Calculated properties

Formula  Space group  System  Functional  Remark  Result  experiment
Na₂InGaTe₄  I4̄  -  r2SCAN+D3(BJ)  -  calculated smallest direct gap 1.877 eV  -
Sr₃BPO₃  P6₃/mmc  -  PBEsol+D3(BJ)  -  calculated smallest direct gap 2.340 eV  -
K₃SeH  Pm3̄m  -  DFT-PBEsol  -  calculated smallest direct gap 2.947 eV  -
CaAl₂S₄  I422  -  hybrid DFT (HSE06)  -  calculated smallest direct gap 4.829 eV  CaAl2S4 (Fddd): optical gap = 4.83 eV (at 13 K, by optical absorption, on a single crystal)
MgCd₃S₄  P3m1  -  HSEsol  -  calculated smallest direct gap 2.468 eV  -
ZrSe₂  P2₁/m  -  MS0  -  calculated smallest direct gap 1.361 eV  ZrSe2 (P-3m1): smallest direct gap = 1.61 eV
Sr₃InPO₃  P6₃/mmc  -  r2SCANh  -  calculated smallest direct gap 0.916 eV  -
KCuSe  P6̄m2  -  PBEsol+SOC  doubtful: the gap is so narrow that the bands may be crossed or inverted  calculated smallest direct gap 0.146 eV  -
AgHg₂AlSe₃S  Cm  -  DFT-PBEsol  doubtful: the gap is so narrow that the bands may be crossed or inverted  calculated smallest direct gap 0.132 eV  -
monoclinic wolframite ScNbO₄  -  +3% biaxial strain in the (001) plane, other dimensions held  optB86b-vdW  -  calculated smallest direct gap 3.400 eV  unstrained ScNbO4 (monoclinic wolframite-type, P2/c): band gap = 4.8 eV (powder, UV-vis diffuse reflectance)
Ra₂MgCaSe₄  P2/m  -  hybrid DFT (HSE06)  -  calculated smallest direct gap 2.593 eV  -
LuSb₂O₄Cl  P4/mmm  -  DFT-PBEsol  -  calculated smallest direct gap 1.349 eV  -
B4P2AsSb  R3m  at 6 GPa  hybrid DFT (HSE06)  -  calculated smallest direct gap 2.534 eV  -
Cd₂Zn₂SSe₃  Amm2  -  CAM-B3LYP  -  calculated smallest direct gap 4.316 eV; shear modulus (Hill average) 25.40 GPa; Young's modulus (Hill average) 66.86 GPa; Poisson's ratio (Hill average) 0.316; longitudinal speed of sound in a polycrystal 4.280 km/s; transverse speed of sound in a polycrystal 2.219 km/s  -
HfTi₂Pt₄Sb₄  I4̄2m  -  hybrid DFT (HSE06)  -  calculated smallest direct gap 1.869 eV  -
Sc2CS  I-42d  -  DD-r2SCANH  -  calculated smallest direct gap 2.026 eV  -
Be₃CdZn₃Se₇  R3m  -  hybrid DFT (HSE06)  -  calculated smallest direct gap 2.317 eV  -
HfSnS4  P3m1  -1.5% biaxial strain in the (0001) plane  evGW0@r2SCAN  -  calculated smallest direct gap 2.857 eV  -
CuAgAl₂C₂O₂Cl₈  P1  -  DFT (r2SCAN)  -  calculated smallest direct gap 3.933 eV  -
BaTiS3  Cmmm  on the lattice of BaHfS3  hybrid DFT (HSE06)  -  calculated smallest direct gap 0.809 eV  unstrained BaTiS3 (hexagonal room-temperature phase, P63cm): band gap = 0.3 eV (300 K, scanning tunnelling spectroscopy)
SiSn  P6̄m2  +1.6% biaxial strain in the (0001) plane  B3PW91  -  calculated smallest direct gap 0.833 eV; energy relative to the unstrained cell 6.267 meV/atom; mean in-plane stress, positive in tension 2.375 GPa  -
Li₂BaSrSb₂  P3̄m1  -  WC  -  calculated smallest direct gap 0.942 eV  -
Mg₂V₂O₇  C2/m  -1.5% biaxial strain in the (100) plane  revM11  -  calculated smallest direct gap 9.981 eV  -
InAl₂As₃  Imm2  -3.6% biaxial strain in the (001) plane, other dimensions held  hybrid DFT (HSE06)  -  calculated smallest direct gap 2.056 eV; energy relative to the unstrained cell 34.30 meV/atom; mean in-plane stress, positive in tension -6.674 GPa  -
FrLi₃S₂  P3̄m1  +2% biaxial strain in the (10-10) plane  DD-PBE0  -  calculated smallest direct gap 5.123 eV  -
ilmenite-type MgTiO₃  -  -  DD-r2SCANH  -  calculated smallest direct gap 5.992 eV  band gap = 3.7 eV (geikielite)
Ca₅S₄Se  C2/m  -  B1WC  -  calculated smallest direct gap 3.716 eV  -
LiZnN  F-43m  +1% uniaxial strain along [111]  GW (G₀W₀@PBEsol)  -  calculated smallest direct gap 1.435 eV  unstrained LiZnN (F-43m): band gap = 1.91 eV (at an unstated temperature)
Y₅InN₆  P2/m  +1.6% biaxial strain in the (010) plane  DFT (r2SCAN)  -  calculated smallest direct gap 1.024 eV  -
Y2In2GaN5  R-3m  -0.75% biaxial strain in the (10-10) plane  evGW0@r2SCAN  -  calculated smallest direct gap 2.184 eV  -
Sb2S2Te  R-3m  -1.5% biaxial strain in the (0001) plane  optB86b-vdW  -  calculated smallest direct gap 0.840 eV  -
Al₃GaP₂As₂  Pmm2  -  hybrid DFT (HSE06)  -  calculated smallest direct gap 2.139 eV  -